First-principles data

DFT-HSE06 predicts that Li24Nb7AsO32 (R3m) has a calculated bandgap energy of 5.53 eV.
an optimally tuned hybrid with spin-orbit coupling predicts that AgZn2AlTe4 (I-42m) has a calculated bandgap energy of 2.24 eV.
In the lab, Li2In2SiSe6 (Cc) shows a band gap of 2.54 eV (powder). r²SCAN+rVV10 predicts that Li2In2SiSe6 (Cc) has a calculated bandgap energy of 1.92 eV.
DFT-HSE06 predicts that KMgSb (P4/nmm) has a calculated bandgap energy of 1.87 eV.
an optimally tuned hybrid with spin-orbit coupling gives Cu2MgIn2S5 (Cm) a calculated bandgap energy of 1.48 eV.
r²SCAN+rVV10 predicts that Li2CdGe (Fm-3m) has a calculated bandgap energy of 0.00 eV.
DFT-HSE06 predicts that CuInGeTe4 (I-4) has a calculated bandgap energy of 1.03 eV.
DFT-HSE06 predicts that V2As4O15 (P2_1) has a calculated bandgap energy of 3.73 eV.
Experiment gives ZnS (phase not stated) a band gap of 3.54 eV (bulk). GW (G0W0@r²SCAN) gives 10H-zinc(II) sulfide (P6_3mc) (start: r²SCAN) a calculated bandgap energy of 3.68 eV.
Measurements on NbO2F (alloy, Pm-3m) find a band gap of 3.2 eV. DFT-HSE06 gives NbO2F (niobium dioxide fluoride) (Cc) a calculated bandgap energy of 4.05 eV.
DFT-HSE06 gives Ca7GaNb8F48 (P-1) a calculated bandgap energy of 0.00 eV.
DFT-HSE06 gives Cu2CdGeTe3S (Cm) a calculated bandgap energy of 0.84 eV.
DFT-HSE06 predicts that HgTl2Te (R-3m) has a calculated bandgap energy of 0.34 eV.
DFT-r2SCAN gives Ca3Mg2Cu2P4 (P-3m1) a calculated bandgap energy of 0.55 eV.
r²SCAN+rVV10 predicts that Cs2LiScCl6 (Fm-3m) has a calculated bandgap energy of 4.24 eV.
an optimally tuned hybrid with spin-orbit coupling predicts that ordered Sr0.5Ca0.5HfO3 (Imm2) has a calculated bandgap energy of 6.50 eV.
DD-r²SCANH with spin-orbit coupling predicts that Sr3Ga4O9 (P-1) has a calculated bandgap energy of 6.28 eV.
DFT-HSE06 gives AgRhTe4 (P2/m) a calculated bandgap energy of 0.00 eV.
G0W0 with spin-orbit coupling predicts that NaSrSnNbO6 (F-43m) has a calculated bandgap energy of 5.48 eV.
DFT-HSE06 gives ordered Sn0.2Ge0.8Te0.8S0.2 (R3m) a calculated bandgap energy of 0.74 eV.
DFT-HSE06 gives SrCa2Ti2O7 (I4/mmm) a calculated bandgap energy of 3.39 eV.
DD-r²SCANH with spin-orbit coupling predicts that Mg4HgS5 (R3m) has a calculated bandgap energy of 3.02 eV.
When As4O6 (Fd-3m) is measured, the band gap is 4.0 eV (senarmontite type). DFT-HSE06 gives arsenolite (As4O6) (Fd-3m) a calculated bandgap energy of 5.38 eV.
DFT-HSE06 gives Ba2CdAs2 (Cmc2_1) a calculated bandgap energy of 1.07 eV.